Calculated properties

Compound, Space group, Case, Method, Remark, Result, experiment
"VV⁰ in 3C-SiC with side Ge at (−0.5, +1.4, −1)% strain", -, -, "Our DFT code (PBE, 216 sites)", -, zero-field splitting D 927.6 MHz; contact coupling a of ¹³C at C1 70.7 MHz; dipolar coupling b of ¹³C at C1 21.1 MHz, -
LiAgF6, P-31c, -, r²SCAN+rVV10, -, volume 12.6 Å³ per atom, -
Mg(ClO4)2·4H2O, C2/m, -, r²SCAN+rVV10, -, volume 10.3 Å³ per atom, "volume 10.97 Å³/atom (348 K, diffraction)"
thorium oxytelluride (ThOTe), P4/nmm, (001) face, "HSE06, with the vacuum from r²SCAN+rVV10", -, ionisation energy by HSE06 5.73 eV; electron affinity by HSE06 4.84 eV, -
Nb2CCl2, R-3m, -, optB86b-vdW, -, energy of formation -1.18 eV per atom, -
"GaP, doped with 10^15.3 cm⁻³ Be, grown at 600 °C with anion share 0.57 and 10^−1 bar of hydrogen, annealed at 550 °C", -, -, HSE (33% exact exchange) defect energies in mass action, -, log10 of the holes per cm³ 15.30, -
F–Ti pair in polar HfO2 with F on a 3-fold site for Δμ(O) = −2 eV, -, -, "Our DFT code (r²SCAN, Freysoldt)", Fermi level 2 eV below the conduction edge, formation energy 0.737 eV, -
F–Si–O–Si–H dimers, -, -, r²SCAN ΔSCF with a full core hole, -, O 1s shift -0.70 eV; Si 2p shift of the left atom 1.82 eV, -
Ca(OH)Cl, P63mc, -, r²SCAN+rVV10, -, energy of formation -2.40 eV per atom, -
BaRh2, Imma, -, r²SCAN, -, density 8.52 g/cm³; energy above competing phases 218 meV/atom; cohesive energy 4.24 eV/atom; states at Fermi level 1.01 per eV per atom, -
(110)-oriented Zn2SnS4 surface, I-4, -, r²SCAN+rVV10, -, surface energy 0.90 J/m², -
"ZnTe:Li (20% CdTe, [Li] = 10^17 cm⁻³, growth temperature 950 °C, anion share 1)", -, -, VASP (PBEsol with hybrid band edges), -, log10 of the holes per cm³ 17.72; acceptor level 0.0457 eV; supersaturation -0.972 eV, -
(010)-oriented wurtzite-derived beryllium silicon nitride surface, -, -, "DD-RSH-CAM, with the vacuum from r²SCAN", -, ionisation energy by DD-RSH-CAM at the most stable face 8.12 eV; electron affinity by DD-RSH-CAM 0.63 eV, -
TlSc2PS2, P-3m1, -, rev-vdW-DF2, -, volume 21.4 Å³ per atom, -
K2NiF4-type barium orthostannate, -, -, an optimally tuned hybrid (PBE-based), -, tuned share of exact exchange at short range 23.3 %; spread of the Wannier function that it's tuned on 1.45 Å², -
(001)-oriented Ba2CuO2I surface, Pmmn, -, r²SCAN+rVV10, -, surface energy 0.22 J/m², -